First-principles data

Ba35 O36 Zn1 (Cm); r²SCAN0; ρ: 6.21 g/cm³
Fe2NiGa inverse Heusler alloy, (110)-oriented surface, slab: large; RPBE; C adsorption energy (RPBE): 1.68 eV; O adsorption energy (RPBE): -0.30 eV; DFT-RPBE ΔΔE_ads(C − O): 1.98 eV
H6Si2C2O3 (P321), (0001)-oriented surface; r²SCAN+rVV10; ionization potential (semilocal DFT): 6.98 eV; electron affinity at the semilocal level: 1.24 eV
Be2 S3 Sb2 Sr4 (P-3m1), (0001)-oriented surface; r²SCAN+rVV10; ionization energy: 5.3 eV
barium bismuth oxide (BaBiO3) (Pm); r2SCAN meta-GGA; ρ: 7.89 g/cm³; cohesive energy (E_coh): 4.55 eV/atom; DOS at EF: 0.04 per eV per atom [experimental value: BaBiO3 (orthorhombic): density 7.88 g/cm³]
Ir1 Os1 Y1 (Amm2); r2SCAN meta-GGA; ρ: 14.60 g/cm³; energy above the lowest-energy combination of other phases: 7 meV atom⁻¹; cohesive energy (E_coh): 7.06 eV/atom; DOS at EF: 0.72 per eV per atom
B2 Ca1 O6 Si1 (R-3); r2SCAN meta-GGA; shear modulus of elasticity: 84 GPa; E-modulus: 212 GPa
LiGaTe2 (Pna21); r2SCAN meta-GGA; formation energy per atom: -0.7 eV/atom
Cl1 H1 O1 Zn1 (Pbca); r2SCAN meta-GGA; cell volume per atom: 14 Å³ per atom
B5 Ba10 Cu1 N12 (I-42m); r2SCAN meta-GGA; net magnetic moment μ: 0.0 Bohr magnetons per atom
F2 N1 Ta1 (P6_3/mmc); r²SCAN+rVV10; formation energy per atom: -2.3 eV/atom
MgCdTe2 (I-42d); an optimally tuned hybrid (PBE-based, with a spin-orbit correction); calculated Eg^dir − Eg (optimally tuned hybrid): 0.00 eV
BaPt50 (I4/m); r2SCAN meta-GGA; B0: 240 GPa
potassium metaniobate (KNbO3) (P4mm), (001)-oriented surface; r2SCAN meta-GGA; surface formation energy: 0.7 J/m2
ordered In0.5Al0.5S (C2/c); r2SCAN meta-GGA; net magnetic moment μ: 0.0 Bohr magnetons per atom
Zr7N9 (C2/m); r2SCAN meta-GGA; net magnetic moment μ: 0.0 Bohr magnetons per atom
AgPt3F18 (R-3); r2SCAN meta-GGA (remark: the magnetic order is undecided); site magnetic moment (max.): 0.54 Bohr magnetons; saturation magnetisation μ_0M_s: 0.14 T; abs((N_↑ − N_↓)/(N_↑ + N_↓)) at EF: 100 %; energy advantage of parallel spin alignment over the best alternative arrangement: 3 meV per magnetic atom
potassium hexafluoromolybdate(III) (K3MoF6) (Ia-3), (111)-oriented surface; r2SCAN meta-GGA; surface formation energy: 0.4 J/m2
Ba3GeO (Cmcm); DFT (PBEsol); formation energy per atom: -1.3 eV/atom
Ga2 Pt3 Si4 (Pmmn), (010)-oriented surface; the study of adsorption in the RPA (on RPBE's orbitals and structures); E_top − E_other for CO (RPA, most favorable other site): -0.21 eV; RPA energy of H at the top site relative to its most stable non-top site: -0.46 eV
Cu3 Ga1 P2 (I-42d); HSEsol; formation energy per atom: -0.1 eV/atom
C1 Pa1 Si2 V2 (I4/mmm), (103)-oriented surface; r2SCAN meta-GGA; E_vac − EF: 4.0 eV
As2 Mn1 (Pa-3); r2SCAN meta-GGA; site magnetic moment (max.): 3.36 Bohr magnetons; saturation magnetisation μ_0M_s: 0.63 T; abs((N_↑ − N_↓)/(N_↑ + N_↓)) at EF: 72 %; energy advantage of parallel spin alignment over the best alternative arrangement: 101 meV per magnetic atom
C11 K1 O8 Ta3 Ti13 (P3m1); r2SCAN meta-GGA; mean specific surface energy of the Wulff polyhedron: 0.51 J/m2; fraction of the Wulff shape covered by the predominant {hkl} family: 70 %; equilibrium crystal shape (ECS) flatness: 5.65; elongation of the equilibrium crystal shape: 1; sphericity of the equilibrium crystal shape: 0.55; 5 nm particle formation energy: -1.610 eV/atom
Ga1 Hg1 In2 P5 Sn1 (P2_1); r²SCAN+rVV10; Eb (hydrogenic donor): 5.5 meV; aB* of a hydrogen-like donor: 96.5 Å; ε_static (point-charge screening): 13.5
O4 V2 Zr1 (P3_121); r2SCAN meta-GGA; cell volume per atom: 11 Å³ per atom
LiTcO4 (Cmcm); r2SCAN meta-GGA; mean specific surface energy of the Wulff polyhedron: 0.22 J/m2; fraction of the Wulff shape covered by the predominant {hkl} family: 40 %; equilibrium crystal shape (ECS) flatness: 1.55; elongation of the equilibrium crystal shape: 1.12; sphericity of the equilibrium crystal shape: 0.89; 5 nm particle formation energy: -1.762 eV/atom
Be2 C1 N4 Si3 (P-4m2); HSE06 hybrid DFT; calculated direct band gap: 3.39 eV; ρ: 3.28 g/cm³; energy above the lowest-energy combination of other phases: 35 meV atom⁻¹
Bi4 La1 Rb5 Te10 (C2/m); r²SCAN+rVV10; B0: 29 GPa
Ba2OTe (P4/nmm); HSE06 hybrid DFT; cell volume per atom: 32 Å³ per atom [experimental value: volume 31.49 Å³/atom (200 K, diffraction)]
realgar (arsenic monosulfide) (P2_1/c); r2SCAN meta-GGA; splitting between the lowest and next conduction bands at the conduction band minimum: 0.28 eV; smallest energy separation to the next band among states near the valence band maximum: 0.14 eV; effective hole mass mh* along the direction of smallest mass: 1.17 m₀; hole effective mass in the heaviest direction: 1.88 m₀; splitting between the spin-up and spin-down valence band maxima: 0.00 eV; vertical energy spacing from the valence band edge to the next band below: 0.37 eV
HgZn2SiS5 (P1), P on S's site; r²SCAN+rVV10, against HSE06's band edges; donor ionization energy: 2.09 eV; defect acceptor level above the valence band edge: 1.00 eV; energy separation between the deepest defect level and the nearest band edge: 1.00 eV; acceptor PL peak energy: 1.91 eV; defect capture barrier Eb (classical): 2.32 eV